Formula, Space group, System, Functional, Result, experimental value
Rh₃Ni₂Cu, P3m1, -, MACE-MPA-0 (machine-learned potential), atomic volume 13 Å³/atom, -
ordered Hf₀.₅Zr₀.₅Ag₄, C2/m, under uniaxial strain of +1.2% in the [100] direction, DFT-r2SCAN, d_max from Zr to its first coordination shell 2.990 Å; average strain perpendicular to the loading direction -0.450 %, -
NbV₂Ge, Ama2, -, HISS+SOC, DOS within ~0.2 eV of E_F 0.595 states/eV per atom, -
YCoGe, P6₃/mmc, -, MACE-MPA-0 (machine-learned potential), B_0 90 GPa, -
Y3CoGaS7, P63, -, DFT-PBEsol, formation energy -1.5 eV per atom, -
Co₂Pd₂Cu₃, Imm2, under uniaxial strain of -1% in the [100] direction, MACE-MPA-0 (machine-learned potential), atomic volume 13 Å³/atom, -
Ca2Au2Cu3, C2/m, -, DFT-PBEsol, atomic volume 18 Å³/atom, -
C2H6Cl5TaTe, Cmc21, -, HSE06+D3, a 8.265 Å; b lattice parameter 12.27 Å; lattice parameter c 10.95 Å; crystallographic density D_x 3.085 g/cm3; average distance from each atom to its closest neighbor 1.647 Å; min. Te–1NN distance 2.122 Å, "a = 8.023, b = 11.998, c = 10.752 Å (100 K, diffraction, on the paper's own axes)"